DFT results

compound  symmetry  functional  remark  result  measured
tetragonal AgBiOS  P4/nmm, No. 129  HSE06  -  calculated Eg^dir 1.78 eV  -
orthorhombic silver tetrathiophosphate (Ag3PS4)  Pmn21, No. 31  HSE06  -  calculated Eg^dir 2.24 eV  band gap 2.43 eV (powder, diffuse reflectance)
orthorhombic Cu2MgSiSe2S2  Pmn21, No. 31  HSE06  -  calculated Eg^dir 2.44 eV  -
orthorhombic CdIn2GeN4  Pmn21, No. 31  HSE06  -  calculated Eg^dir 1.39 eV  -
trigonal dysprosium oxysulfide (Dy2O2S)  P-3m1, No. 164  r2SCANh  4f levels left out  calculated Eg^dir 4.33 eV; calculated band gap with SOC 3.95 eV  -
AgGaGeS4  P1  HSE06  -  calculated Eg^dir 2.65 eV  AgGaGeS4 (Fdd2): band gap 2.95 eV
triclinic CaGa2Si2O8  P-1, No. 2  HSE06  -  calculated Eg^dir 6.02 eV; calculated band gap with SOC 6.02 eV  -
2H-tin(IV) sulfide  P-3m1, No. 164  HSE06+D3  -  calculated Eg^dir 2.84 eV; crystallographic density Dx 4.65 g cm⁻³; energy above the convex hull of competing phases -81 meV atom⁻¹  smallest direct gap 2.88 eV (CdI2 type (C6), direct transition, optical absorption), density 4.5 g/cm³ (288 to 298 K)
tetragonal Ag2BeGeTe4  I-4, No. 82  HSE06+D3  -  calculated Eg^dir 1.37 eV; crystallographic density Dx 6.18 g cm⁻³; energy above the convex hull of competing phases 19 meV atom⁻¹  -
tetragonal Sr2SbH  P4/mmm, No. 123  HSE06  -  calculated Eg^dir 0.87 eV  -
Sr4Cu2O7  P21/c  HSE06  -  calculated Eg^dir 2.44 eV; calculated band gap with SOC 2.41 eV; crystallographic density Dx 5.43 g cm⁻³; energy above the convex hull of competing phases 37 meV atom⁻¹  -
monoclinic Sr7W4O19  C2/m, No. 12  r2SCANh  -  calculated Eg^dir 4.08 eV; calculated band gap with SOC 4.02 eV; crystallographic density Dx 6.95 g cm⁻³  -
hexagonal Sr4Nb2O9  P63/m, No. 176  HSE06  -  calculated Eg^dir 5.64 eV; calculated band gap with SOC 5.53 eV; crystallographic density Dx 4.81 g cm⁻³; energy above the convex hull of competing phases -21 meV atom⁻¹  -
pseudowollastonite-type barium germanate  -  r2SCANh  -  calculated Eg^dir 5.25 eV; crystallographic density Dx 4.71 g cm⁻³; energy above the convex hull of competing phases -34 meV atom⁻¹  BaGeO3 (hexagonal): density 4.73 g/cm³
orthorhombic Ba2Sc2O5  Ima2, No. 46  HSE06  -  calculated Eg^dir 4.31 eV; calculated band gap with SOC 4.31 eV; crystallographic density Dx 5.05 g cm⁻³; energy above the convex hull of competing phases 23 meV atom⁻¹  -
orthorhombic gadolinium chromite  -  HSE06  -  calculated Eg^dir 4.48 eV  band gap 3.21 eV (powder, UV-Vis diffuse reflectance)
tetragonal CuCd2GaTe4  I-42m, No. 121  HSE06  -  calculated Eg^dir 1.33 eV; crystallographic density Dx 5.75 g cm⁻³; energy above the convex hull of competing phases 21 meV atom⁻¹  -
tetragonal CuAlGeS4  I-4, No. 82  HSE06  -  calculated Eg^dir 3.19 eV  -
orthorhombic Li3RhH4  Cmcm, No. 63  HSE06+D3  -  calculated Eg^dir 1.08 eV; crystallographic density Dx 3.19 g cm⁻³; energy above the convex hull of competing phases 26 meV atom⁻¹  -
monoclinic Ca3Al2N4  C2/c, No. 15  HSE06  -  calculated Eg^dir 3.76 eV; crystallographic density Dx 3.21 g cm⁻³; energy above the convex hull of competing phases 5 meV atom⁻¹  Ca3Al2N4 (monoclinic, second polymorph): density 3.166 g/cm³ (single crystal, calculated from X-ray cell)
monoclinic Ga8O5(BO4)(BO3)3  Cm, No. 8  HSE06  -  calculated Eg^dir 4.84 eV; calculated band gap with SOC 4.82 eV  Ga8O5(BO4)(BO3)3 (C2/m): band gap 4.46 eV (powder, hydrothermal synthesis)
monoclinic Tl2Ca3I8  C2/m, No. 12  HSE06  -  calculated Eg^dir 4.34 eV; calculated band gap with SOC 3.73 eV  -
rhombohedral ZnAlAsSe  R3m, No. 160  r2SCANh  -  calculated Eg^dir 2.55 eV; crystallographic density Dx 4.50 g cm⁻³; energy above the convex hull of competing phases 3 meV atom⁻¹  -
monoclinic Na3B3As2O9  P21/c, No. 14  r2SCANh  -  calculated Eg^dir 5.15 eV; calculated band gap with SOC 5.11 eV; crystallographic density Dx 3.18 g cm⁻³; energy above the convex hull of competing phases 155 meV atom⁻¹  -
orthorhombic CaHfO3  Pnma  HSE06  -  calculated Eg^dir 6.17 eV  -
LaAgO2  R-3m  HSE06  -  calculated Eg^dir 4.28 eV; calculated band gap with SOC 4.19 eV  -
monoclinic Cu2CdSnSe3S  Cm, No. 8  HSE06  -  calculated Eg^dir 0.76 eV  -
tetragonal Sr4SbAsO  I4mm, No. 107  HSE06  -  calculated Eg^dir 1.82 eV  -
rhombohedral barium hexafluorostannate (BaSnF6)  R-3, No. 148  HSE06  -  calculated Eg^dir 7.92 eV  -
rhombohedral ZnAlSbTe  R3m, No. 160  HSE06  -  calculated Eg^dir 2.05 eV; calculated band gap with SOC 1.81 eV  -
rhombohedral ordered Ba0.2Sr0.8O  R-3m, No. 166  r2SCANh  -  calculated Eg^dir 4.05 eV; calculated band gap with SOC 4.00 eV; crystallographic density Dx 5.28 g cm⁻³; energy above the convex hull of competing phases 15 meV atom⁻¹  -
SrBi2Nb2O9  Cmc21  HSE06  -  calculated Eg^dir 3.59 eV  band gap 3.43 eV (orthorhombic)